DFT results

Y₆Ga₂O [Fm3̄m]; r2SCAN; cell volume per atom: 23.7 Å^3/atom
Sr2RhCoSi2 [P-4m2]; PBEsol+DMFT; maximum long-time d-shell magnetic moment in the paramagnetic phase: 0.078 μB; largest equal-time local magnetic moment of any d shell: 1.367 μB; quasiparticle mass enhancement 1/Z: 1.083
ZrPdAuIn [F-43m]; MACE-MPA-0 (machine-learned potential); ΔE_f: -0.58 eV atom⁻¹
Y₂Cd₃Si₂ [C2/m]; r2SCAN; electronic density of states near the Fermi level (within about 0.2 eV): 0.433 states/eV per atom; G_VRH: 40.20 GPa; Young's modulus (Voigt–Reuss–Hill average): 102.4 GPa; Poisson's ratio (Voigt–Reuss–Hill average): 0.274; speed of sound (longitudinal, polycrystalline): 4.522 km s⁻¹; speed of sound (shear waves, polycrystal): 2.523 km s⁻¹
AgNi [P4/mmm]; PBEsol; electronic density of states near the Fermi level (within about 0.2 eV): 1.413 states/eV per atom; average v_F: 2.504 10⁵ m/s; near-E_F spin polarization: -57.90 %; G_VRH: 53.60 GPa; Young's modulus (Voigt–Reuss–Hill average): 144.6 GPa; C11: 240.5 GPa
Mg₂C₃ [Pnnm], +2% biaxial strain in the (001) plane; r2SCAN; cell volume per atom: 12.8 Å^3/atom
SiGe [I4̄], on the lattice of SiSn; PBEsol; C44: 42.31 GPa; Poisson's ratio (Voigt–Reuss–Hill average): -0.030; speed of sound (longitudinal, polycrystalline): 4.900 km s⁻¹; speed of sound (shear waves, polycrystal): 3.516 km s⁻¹; θ_D from elastic constants: 379.7 K
InSb [Cmcm]; BEEF-vdW; spectral reflectance at 589 nm: 73.51 %; n at 589 nm: 2.965; k (589 nm): 5.390; n at 193 nm: 0.624; k (193 nm): 2.133 [observed: InSb (F-43m): refractive index 3.95 (at 10060 nm)]